Gd2CSe (R-3m) was studied in DFT (PBE), where its magnetization M equals 0.00 Bohr magnetons per atom.
Within r2SCAN+U, Ni7Al2O10 (P-3m1, No. 164) is found to have a ρ of 5.68 g/cm3 and a signed distance to the hull of all other phases (positive above) of 64 meV atom⁻¹.
Within r2SCAN+rVV10, HfOSe (R-3m, No. 166) is found to have a formation energy of -2.63 eV/atom.
Within r2SCAN meta-GGA, Mn2Ir3 (I4/mmm, No. 139) is found to have an atomic volume of 13.7 A^3/atom.
ZnWO4 (P2/c, No. 13) was studied in r2SCAN meta-GGA, where its ρ equals 7.91 g/cm3, its signed distance to the hull of all other phases (positive above) equals -54 meV atom⁻¹ and its cohesive energy Ec equals 5.61 eV/atom. In the lab, it shows a density of 7.8 g/cm³ (experimental density).
Within r2SCAN meta-GGA, monoclinic CoSb2 is found to have an atomic volume of 20.1 A^3/atom.
Ba2LuNbO6 (Fm-3m, No. 225) (start: r²SCAN) was studied in GW (G0W0@r2SCAN), where its calculated band gap equals 4.87 eV.
Within r2SCAN+U+rVV10, SrCoO2 (I-42d, No. 122) is found to have an atomic volume of 13.9 A^3/atom.
Within DFT (PBE), LiMn6Ga2Ge4 (P6/mmm, No. 191) is found to have a magnetization M of 1.01 Bohr magnetons per atom.
Na2AgCl3 (P-3m1, No. 164) was studied in r2SCAN+rVV10, where its ρ equals 3.38 g/cm3, its signed distance to the hull of all other phases (positive above) equals 5 meV atom⁻¹ and its cohesive energy Ec equals 3.21 eV/atom.
Within r2SCAN meta-GGA, CrP (Pnma, No. 62) is found to have an atomic volume of 13.9 A^3/atom. Experiment gives it a volume of 12.47 Å³/atom (diffraction).
RbAg2NbS4 (C2, No. 5) was studied in r2SCAN+rVV10, where its calculated direct gap Eg^dir equals 1.53 eV.
KCaAlF6 (P42/mmc, No. 131) was studied in DFT (PBE), where its atomic volume equals 15.4 A^3/atom.
Within r2SCAN+rVV10, PdRhTe2 (P-3m1, No. 164) is found to have a magnetization M of 0.00 Bohr magnetons per atom.
KB2F7 (Pa-3, No. 205) was studied in r2SCAN meta-GGA, where its ρ equals 2.45 g/cm3, its signed distance to the hull of all other phases (positive above) equals 29 meV atom⁻¹ and its cohesive energy Ec equals 5.06 eV/atom.
LiFe3O5 (Cc, No. 9) was studied in DFT (PBE), where its magnetization M equals 0.00 Bohr magnetons per atom.
Within HSE06 hybrid DFT, ZnIn2SnN4 (Pm, No. 6) is found to have a calculated band gap of 0.21 eV.
Within r2SCAN meta-GGA, NdMnGe (Pnma, No. 62) is found to have a formation energy of -0.65 eV/atom.
YPt2Si2 (P4/nmm) was studied in r2SCAN meta-GGA, where its shear elastic modulus equals 40.1 GPa and its elastic modulus equals 111 GPa.
Within r2SCAN+U, NaSrFeIrO6 (R3, No. 146) is found to have a ρ of 6.49 g/cm3 and a signed distance to the hull of all other phases (positive above) of 2 meV atom⁻¹.
Li2FeCrO4 (P2/m, No. 10) was studied in r2SCAN+U, where its ρ equals 4.32 g/cm3.
Within r2SCAN+U, Cs2MnV2O6Cl2 (Cmm2, No. 35) is found to have a formation energy of -2.30 eV/atom.
Within DFT (PBE), Fe2ScO6 (P-31m, No. 162) is found to have a formation energy of -1.81 eV/atom.
CrH3 (Pm-3n, No. 223) was studied in DFT (PBE), where its ρ equals 4.50 g/cm3, its signed distance to the hull of all other phases (positive above) equals 297 meV atom⁻¹, its cohesive energy Ec equals 2.44 eV/atom and its DOS at EF equals 0.35 per eV per atom.
K2MnF5 (P-1, No. 2) was studied in r2SCAN+U+rVV10, where its ρ equals 3.05 g/cm3 and its signed distance to the hull of all other phases (positive above) equals 14 meV atom⁻¹. In experiments on K2MnF5 (phase not stated), the density is 2.985 g/cm³ (298 K).
Na5B3O6(C2O4) (P-1, No. 2) was studied in DD-r2SCANH, where its difference between the lowest direct and fundamental band gaps (E_dir − Eg) in DD-r2SCANH equals 0.06 eV.
Li2SrH4 (Cmmm, No. 65) was studied in G0W0 with the Bethe-Salpeter equation (from r2SCAN) (remark: estimated for the indirect exciton, with the direct one at 3.17 eV), where its calculated optical gap E_opt from G_0W_0 plus the Bethe-Salpeter equation equals 2.66 eV.
Within r2SCAN+U, Li2Cr5O7 (P-1) is found to have a ρ of 4.75 g/cm3 and a signed distance to the hull of all other phases (positive above) of 138 meV atom⁻¹.
Rb4K2Xe3Te3 (I4/mmm) was studied in HSE06 hybrid DFT, where its calculated direct gap Eg^dir equals 3.02 eV.
Ni2Ru3Be4P (R-3m) was studied in r2SCAN meta-GGA, where its formation energy equals -0.37 eV/atom.
Within HSE06 hybrid DFT, NaMgSb (F-43m, No. 216) is found to have a calculated band gap of 1.80 eV.
Within diffusion Monte Carlo on cohesion (with LDA's fixed nodes), MgBe2N2 (P-3m1, No. 164) is found to have a diffusion Monte Carlo cohesive energy of 4.78 eV/atom.